Simulation summary

Crystal, Symmetry, Case, Method, Remark, Result, measured
V5Al, C2/m, -, BEEF-vdW, -, D(E) averaged from about 0.2 eV below to about 0.2 eV above E_F 1.397 states/eV per atom, -
TiCo, Pm-3m, +2% biaxial strain in the (110) plane, LDA (VWN), -, D(E) averaged from about 0.2 eV below to about 0.2 eV above E_F 1.376 states/eV per atom; Fermi velocity averaged over the Fermi surface 3.193 10⁵ m/s; largest on-site spin moment 0.000 Bohr magnetons, -
NbW₂Re₄, "I4mm, tetragonal", -, r2SCAN+rVV10, -, D(E) averaged from about 0.2 eV below to about 0.2 eV above E_F 0.766 states/eV per atom, -
TiTaV₂C₄, "C2/m, monoclinic", on the lattice of HfTaV2C4, GGA-PBEsol, -, D(E) averaged from about 0.2 eV below to about 0.2 eV above E_F 0.481 states/eV per atom, -
TiPt₇, "Fm-3m, cubic", -, TPSS, -, D(E) averaged from about 0.2 eV below to about 0.2 eV above E_F 1.048 states/eV per atom, -
VWAl, "P3m1, trigonal", -, r2SCAN meta-GGA, -, D(E) averaged from about 0.2 eV below to about 0.2 eV above E_F 0.355 states/eV per atom; Fermi velocity averaged over the Fermi surface 4.656 10⁵ m/s, -
V₇Co, "Pm-3, cubic", on the lattice of Ta7Co, optB88-vdW, -, D(E) averaged from about 0.2 eV below to about 0.2 eV above E_F 1.800 states/eV per atom, -
Cu₂SnP₂, "P-3m1, trigonal", -, MS-B86bl, -, D(E) averaged from about 0.2 eV below to about 0.2 eV above E_F 0.429 states/eV per atom, -
ordered Sn₀.₆Si₀.₄, "R-3m, rhombohedral", +2% biaxial strain in the (0001) plane, vdW-DF-C09, -, D(E) averaged from about 0.2 eV below to about 0.2 eV above E_F 0.042 states/eV per atom; strain energy 8.114 meV/atom; mean in-plane stress (negative in compression) 2.144 GPa, -
Pb₇Bi₂, "P-31m, trigonal", -0.8% biaxial strain in the (0001) plane, HSE06 hybrid DFT, "doubtful: the k-mesh, or the interpolation on it, may be too coarse", D(E) averaged from about 0.2 eV below to about 0.2 eV above E_F 0.557 states/eV per atom; strain energy 1.327 meV/atom; mean in-plane stress (negative in compression) -0.743 GPa, -
BaPd₂Sb₂, "I4/mmm, tetragonal", +1.2% uniaxial strain along [100], DFT-LDA, -, D(E) averaged from about 0.2 eV below to about 0.2 eV above E_F 0.398 states/eV per atom; strain energy 1.131 meV/atom; σ_uniaxial (tensile > 0) 1.236 GPa, -
TbPdC₂, "Amm2, orthorhombic", on the lattice of TbNiC2, GGA-PBEsol, -, D(E) averaged from about 0.2 eV below to about 0.2 eV above E_F 1.799 states/eV per atom; Fermi velocity averaged over the Fermi surface 0.734 10⁵ m/s; near-E_F spin polarization -87.03 %; largest on-site spin moment 5.796 Bohr magnetons, -
A15 V₃Au, -, +1.5% biaxial strain in the (111) plane, GGA-PBEsol, -, D(E) averaged from about 0.2 eV below to about 0.2 eV above E_F 1.740 states/eV per atom; strain energy 4.295 meV/atom; mean in-plane stress (negative in compression) 3.449 GPa, -
CmO₂, "Fm-3m, cubic", -, rMS-RPBEl, doubtful, D(E) averaged from about 0.2 eV below to about 0.2 eV above E_F 0.677 states/eV per atom; Fermi velocity averaged over the Fermi surface 1.938 10⁵ m/s; near-E_F spin polarization 100 %, -
Hf₅Ga₂B₃, "R-3m, rhombohedral", on the lattice of Hf5Ga2C3, r2SCAN meta-GGA, -, D(E) averaged from about 0.2 eV below to about 0.2 eV above E_F 0.515 states/eV per atom, -
Ru₂Si, "P6₃/mmc, hexagonal", -, WC, -, D(E) averaged from about 0.2 eV below to about 0.2 eV above E_F 1.336 states/eV per atom, -
Pd₃FePt₄, "P4/mmm, tetragonal", -, PBEsol+SOC, -, D(E) averaged from about 0.2 eV below to about 0.2 eV above E_F 1.313 states/eV per atom; largest on-site spin moment 2.939 Bohr magnetons; maximum on-site orbital magnetic moment (absolute value) 0.061 Bohr magnetons, -
ordered Pd₄Te₀.₅Se₀.₅, "C2, monoclinic", +2% biaxial strain in the (001) plane, GGA-PBEsol, -, D(E) averaged from about 0.2 eV below to about 0.2 eV above E_F 0.677 states/eV per atom; strain energy 3.957 meV/atom; mean in-plane stress (negative in compression) 1.951 GPa, -
ordered Cd₀.₈Hg₀.₂O, "I4/m, tetragonal", -, GGA-PBEsol, -, D(E) averaged from about 0.2 eV below to about 0.2 eV above E_F 0.170 states/eV per atom, -
MoPt₃Ni, "C2/c, monoclinic", -, optPBE-vdW, -, D(E) averaged from about 0.2 eV below to about 0.2 eV above E_F 0.982 states/eV per atom, -
LaCuGe, P-6m2, -, rVV10, -, D(E) averaged from about 0.2 eV below to about 0.2 eV above E_F 0.661 states/eV per atom; Fermi velocity averaged over the Fermi surface 2.522 10⁵ m/s, -
PtNb₂S₆, "C2/m, monoclinic", -, rev-vdW-DF2, "doubtful: differences from other cells or methods may come from unequal k-meshes, smearings or other settings", D(E) averaged from about 0.2 eV below to about 0.2 eV above E_F 0.479 states/eV per atom, -
Hf₂WC₂N, "Imm2, orthorhombic", -, LDA (VWN), -, D(E) averaged from about 0.2 eV below to about 0.2 eV above E_F 0.318 states/eV per atom, -
CdSr₂RhO₅, "Immm, orthorhombic", -, GGA-PBEsol, -, D(E) averaged from about 0.2 eV below to about 0.2 eV above E_F 0.317 states/eV per atom, -
Heusler NbCo₂Al, "Fm-3m, cubic", -, HSEsol, -, D(E) averaged from about 0.2 eV below to about 0.2 eV above E_F 0.147 states/eV per atom; near-E_F spin polarization 86.89 %; largest on-site spin moment 1.333 Bohr magnetons, ordered moment = 0.67 μB (for Co)
AlTe, Fm-3m, -, PBEsol+SOC, -, D(E) averaged from about 0.2 eV below to about 0.2 eV above E_F 0.429 states/eV per atom, -
Co₂SSe₂, "R-3m, rhombohedral", -, r2SCAN+rVV10, -, D(E) averaged from about 0.2 eV below to about 0.2 eV above E_F 0.579 states/eV per atom, -
Au₆InSn, "Cmmm, orthorhombic", +1.5% shear strain between [100] and [010], AM05, -, D(E) averaged from about 0.2 eV below to about 0.2 eV above E_F 0.371 states/eV per atom, -
Sc₄Li₃Zn, "P4/mmm, tetragonal", on the lattice of Sc4Pd3Zn, GGA-PBEsol, -, D(E) averaged from about 0.2 eV below to about 0.2 eV above E_F 1.250 states/eV per atom; Hill-averaged shear modulus G_H 28.22 GPa; E_VRH 74.50 GPa; elastic modulus C11 91.04 GPa; elastic modulus C12 60.82 GPa; elastic modulus C13 58.29 GPa, -
SrMg₂Ag₄, "I4/mmm, tetragonal", "+3% uniaxial strain along [110], other dimensions held", HSE06 hybrid DFT, doubtful, D(E) averaged from about 0.2 eV below to about 0.2 eV above E_F 0.220 states/eV per atom, -
TiOCl, "Pmmn, orthorhombic", -0.75% uniaxial strain along [010], rev-vdW-DF2, "doubtful: the average over energy may be far from the value at the Fermi level itself, and can even change the other way", D(E) averaged from about 0.2 eV below to about 0.2 eV above E_F 0.514 states/eV per atom, -
SrScNi₂Ga₂, "P-3m1, trigonal", on the lattice of SrScPt2Ga2, optB88-vdW, "doubtful: a control may not isolate what it is meant to, or may not be quite as described", D(E) averaged from about 0.2 eV below to about 0.2 eV above E_F 0.742 states/eV per atom, -